Calculated properties

Task: estimate the GGA-PBEsol result for BeHg₃S₄ [P4̄3m].
Answer: mean atomic volume 22.1 Å³ per atom

Q: What does SevenNet-l3i5 (machine-learned potential) give for Ba₅Ta₄O₁₅ [P3̄m1]?
A: The mean atomic volume is 14.9 Å³ per atom.
In the lab, it shows a volume of 14.29 Å³/atom (298 K, diffraction).

Task: estimate the PBEsol+DMFT result for neutral Na_Ba (site 1 of 2) in NaBa₃Ru₂O₉ [P3̄m1] (30 atoms per supercell).
Answer: maximum PM-phase persistent d-shell moment 1.634 μ_B and largest unscreened (instantaneous) d-shell local moment 2.208 μ_B

Q: What does HSE06 hybrid DFT give for P substituting for S (site 3 of 3) in Sc6GeS5 [C2/m] (1 in 20)?
A: The density of electronic states g(E) within roughly 0.4 eV on either side of the Fermi level is 0.349 states/eV per atom.

Q: What does PET-OMat-S (machine-learned potential) give for Fe_Ni in δ-Al₃Ni₂ (1/18 substitution)?
A: The substitutional energy is 1.06 eV.

Task: estimate the PBEsol+DMFT result for vanadium on the silicon site (site 1 of 3) in Fe₁₁Si₅ [Pm3̄m] (doped with 20% vanadium).
Answer: maximum PM-phase persistent d-shell moment 2.349 μ_B and largest unscreened (instantaneous) d-shell local moment 2.611 μ_B

Q: What does r2SCAN meta-GGA give for a neutral Se vacancy (site 3 of 3) in HfTaSe3Te [P3m1] (24-atom cell)?
A: The density of electronic states g(E) within roughly 0.4 eV on either side of the Fermi level is 0.369 states/eV per atom.

Q: What does GGA-PBEsol give for a neutral N interstitial in Zr5N5O2 [C2/m] (36-atom cell, from the pure elements)?
A: The formation enthalpy is 2.06 eV.

Task: estimate the GGA-PBEsol result for Cl_Se in a sheet of PtSe₂ (doped with 7.14% chlorine).
Answer: E_vac − E_F 4.53 eV

Q: What does HSE06 hybrid DFT give for Cd substituting for Pt in L12 Pt3In [Pm-3m] (1 in 24)?
A: The density of electronic states g(E) within roughly 0.4 eV on either side of the Fermi level is 0.484 states/eV per atom.

Task: estimate the r2SCAN meta-GGA result for neutral Sbᵢ in CaCu₆Sb₄ [P3] (33 atoms per supercell).
Answer: maximum host-atom displacement 2.474 Å

Task: estimate the r2SCAN+rVV10 result for the SrRu₂GeAs(100) surface [I4mm] (film 6.3 angstroms in thickness).
Answer: density of electronic states g(E) within roughly 0.2 eV on either side of the Fermi level 0.801 states/eV per atom